First-principles data

DFT-HSE06 predicts that RhNiCu2Al4 (Immm) has a theoretical energy band gap of 0.0 eV. DFT-PBEsol gives Al₅Sb₃Te₃ (Pmm2, #25) ((001) plane strained biaxially by +1.5%, remaining dimensions unchanged) a theoretical energy band gap of 0.7 eV. HSE12+SOC predicts that Ti₄Ir₂Si₃Ge (Imma, #74) has a theoretical energy band gap of 0.0 eV. DFT-HSE06 predicts that La₆Bi₃PTe₂ (C2/m, #12) (at the lattice parameters of La₆Bi₃PSe₂) has a theoretical energy band gap of 0.0 eV. HSE03 gives InAl₂GaSb₃As (Pm, #6) a theoretical energy band gap of 0.0 eV. DFT-r2SCAN predicts that Ta₇Co intermetallic (Im3̄m, #229) (at the lattice parameters of V₇Co) has a theoretical energy band gap of 0.0 eV. HSE12 gives Y₂CuAl intermetallic (P4/mmm, #123) a theoretical energy band gap of 0.0 eV. M11-L predicts that Ti2FePdSb2 (I-42d) (at 2.5 GPa) has a theoretical energy band gap of 0.8 eV. optB88-vdW predicts that Ga₄N₂PAs (P3m1, #156) (P3m1-type order, 10% pairs of dissimilar atoms) has a theoretical energy band gap of 0.0 eV. DFT (LDA) predicts that Zn4S3Se (P-4m2) has a theoretical energy band gap of 1.6 eV. r2SCAN0 predicts that calcium lanthanum indium sulfide (Ca₂LaInS₄) (P2/m, #10) (biaxial ε_∥ = -1.2%, (001) plane) has a theoretical energy band gap of 1.1 eV. DFT-PBEsol predicts that ZrNbPt₂Pd₄ intermetallic (P4/mmm, #123) has a theoretical energy band gap of 0.0 eV. HSE12s predicts that Ti₂TaMoRh₂ intermetallic (P4mm, #99) has a theoretical energy band gap of 0.0 eV. DFT-HSE06 gives CaAg2O4 (I41/a) a theoretical energy band gap of 2.4 eV. AM05 gives BaSe₂Te (P4̄2₁m, #113) a theoretical energy band gap of 1.0 eV. DFT-r2SCAN gives Pb2SnS3 (Immm) (started as Immm) a theoretical energy band gap of 0.2 eV. DFT-HSE06 predicts that V₂MoSe₂Te₄ (P3m1, #156) has a theoretical energy band gap of 0.4 eV. DFT-PBEsol gives X2-yttrium monosilicate (C2/c, #15) (biaxial ε_∥ = +1%, (001) plane) a theoretical energy band gap of 4.8 eV. As measured, unstrained Y2SiO5 (C2/c) has an optical gap of 6.69 eV (8 K). DFT-PBEsol predicts that barium gold phosphide (Ba₂AuP) (R3m, #160) has a theoretical energy band gap of 0.7 eV. AM05 gives RuAl₂ intermetallic (Fddd, #70) (remark: doubtful: the gap is so narrow that the bands may be crossed or inverted) a theoretical energy band gap of 0.1 eV. When it is measured, the band gap is 0.3 eV (polycrystal, 95% dense, Arrhenius fit of resistivity above 500 K). BEEF-vdW predicts that GaAl₅N₅Sb (P3m1, #156) (biaxial ε_∥ = +2.25%, (0001) plane) has a theoretical energy band gap of 0.0 eV. B3LYP predicts that MgIn2Se4 (P-42m) has a theoretical energy band gap of 2.2 eV. DFT-PBEsol predicts that barium palladium sulfide (BaPdS₂) (Cmcm, #63) ((001) plane strained biaxially by -3%, remaining dimensions unchanged) has a theoretical energy band gap of 0.2 eV. DFT-r2SCAN gives lead vanadium sulfide (PbVS₃) (Cmc2₁, #36) a theoretical energy band gap of 0.4 eV.